DFT results

| crystal | space group | system | expt. | functional | remark | result |
|---|---|---|---|---|---|---|
| Co2AlPb2 | #164 | - | - | HSE06 | - | lowest optical phonon at the zone centre (negative if imaginary) 65.45 cm⁻¹ |
| zirconium dodecaboride | #225 | - | - | HISS | - | lowest optical phonon at the zone centre (negative if imaginary) 195.5 cm⁻¹ |
| Ba2SrInO | #123 | - | - | HSEsol | - | density of states within about 0.2 eV of the Fermi level 0.525 states/eV per atom; shear modulus (Hill average) 22.41 GPa; Young's modulus (Hill average) 56.10 GPa; elastic constant C11 61.70 GPa; elastic constant C12 12.54 GPa; elastic constant C13 32.68 GPa |
| Li3BiO4 | #217 | cell parameters taken from Li3NbO4 | - | DD-RSH-CAM | - | calculated band gap 4.72 eV |
| Pb2SnNbO6 | #123 | - | - | rSCAN | - | density of states within about 0.2 eV of the Fermi level 0.429 states/eV per atom |
| sodium gallate | #194 | - | NaGaO2 (Pna21): volume 13.12 Å³/atom (diffraction) | PBEsol | - | volume 12.4 Å³/atom |
| Li5AgO4 | #12 | - | - | PBEsol | - | median energy of the optical transitions 4.258 eV |
| InMoN2 | R-3m | - | - | WC | - | density of states within about 0.2 eV of the Fermi level 0.617 states/eV per atom; mean Fermi velocity 3.748 10⁵ m/s |
| Ni4Au5 | #139 | - | - | EAM (force field) | without LO-TO splitting | highest zone-center phonon frequency 180 cm-1 |
| C4H10O | #1 | at p = 6 GPa | - | SCC-DFTB+LJ (tight binding) | - | calculated band gap 10.86 eV |
| Ag2In4BiSbS4 | C222 | - | - | PBEsol | - | bulk modulus 52 GPa |
| Ga2B2N3P | #160 | - | - | rev-vdW-DF2 | - | formation energy -0.45 eV/atom |
| ScInPbCl6 | #149 | - | - | r2SCAN | - | mean electron effective mass 3.59 m_e |
| HgCd3Se2Te2 | #160 | - | - | HSE06 | - | calculated smallest direct gap 0.610 eV |
| VCd3 | #221 | - | - | MS0 | doubtful: the cell isn't fully relaxed | volume 19.2 Å³/atom |
| Ta5WCo4 | #123 | - | - | r2SCAN | doubtful: a missing or small moment may come from starting with too little spin, or none | formation energy 0.03 eV/atom |
| Ba2BiBr | R-3m | - | - | PET-OMAD-S (machine-learned potential) | - | shear modulus (Hill average) 13.22 GPa; Young's modulus (Hill average) 32.99 GPa; elastic constant C11 44.32 GPa; elastic constant C12 18.00 GPa; elastic constant C13 13.92 GPa; elastic constant C33 25.19 GPa |
| In2BiS | #123 | - | - | PBEsol | - | density of states within about 0.2 eV of the Fermi level 0.355 states/eV per atom; mean Fermi velocity 9.238 10⁵ m/s; shear modulus (Hill average) 24.64 GPa; Young's modulus (Hill average) 64.51 GPa; elastic constant C11 85.43 GPa; elastic constant C12 56.29 GPa |
| Cs4MgCdSn2 | #8 | - | - | PBEsol | doubtful: the gap is so narrow that the bands may be inverted | hole mass (harmonic mean over directions) 0.603 m_e |
| tantalum phosphide | #225 | - | - | HSE06 | - | density of states within about 0.2 eV of the Fermi level 0.556 states/eV per atom; mean Fermi velocity 8.985 10⁵ m/s; energy relative to the I41md structure 621.9 meV/atom |
| RbVN2 | #227 | - | - | r2SCAN | doubtful | hole mass (harmonic mean over directions) 0.290 m_e |
| Y2ScGaO6 | #148 | - | - | r2SCAN | - | density 5.413 g/cm³; mean distance to the nearest neighbour 2.041 Å; lattice constant a 5.558 Å; lattice constant c 13.36 Å; mean distance from the Ga site to its 6 nearest neighbours 1.983 Å |
| Cu2ZnGeSTe3 | #8 | +1.2% biaxial strain parallel to (001) | - | MACE-MPA-0 (machine-learned potential) | - | volume 26.1 Å³/atom |
| Ge6Se5Te | #12 | at p = 2 GPa | - | PBEsol | - | volume 21.5 Å³/atom |
| Ta3Pt2 | #139 | - | - | SCAN | - | density of states within about 0.2 eV of the Fermi level 0.688 states/eV per atom |
| MgTiS3 | #15 | - | - | PBEsol | doubtful | hole mass (harmonic mean over directions) 1.788 m_e |
| NaGeBiTe3 | #156 | uniaxial strain ∥ [0001]: +1% | - | rMGGAC | - | hole mass (harmonic mean over directions) 0.558 m_e |
| VCrIr6 | #123 | - | - | LDA | - | density of states within about 0.2 eV of the Fermi level 0.728 states/eV per atom; spin polarisation near the Fermi level 36.93 %; largest spin moment on one atom 1.255 μB; magnetocrystalline anisotropy (positive for an easy axis) -0.091 meV/atom; magnetocrystalline anisotropy per volume (positive for an easy axis) -1.094 MJ/m³; orbital moment of the most magnetic element 0.019 μB |
| YSc2Pb4 | #71 | - | - | HSE06 | - | lowest optical phonon at the zone centre (negative if imaginary) -30.16 cm⁻¹ |
| H8As2ClF | F-43m | - | - | PBEsol | - | volume 11.1 Å³/atom |
| Ti5TaSb2 | P-4m2 | -2% uniaxial strain along [001] | - | PBEsol | doubtful: the average over energy may be far from the value at the Fermi level itself, and can even change the other way | density of states within about 0.2 eV of the Fermi level 1.540 states/eV per atom |
| Mn3Ga | #25 | - | - | MACE-MPA-0 (machine-learned potential) | - | elastic Debye temperature 379.9 K |